Mn1 Zn3 (space group P63/mmc, no. 194), +2% [1-100] uniaxial strain by CHGNet 0.3.0 (machine-learned potential) -> mean atomic volume 14.3 Å³ per atom; vs experiment: unstrained Mn1 Zn3 (Pm-3m): volume 14.38 Å³/atom (diffraction)
cubic spinel Ga2ZnO4 by PBE -> mean atomic volume 10.8 Å³ per atom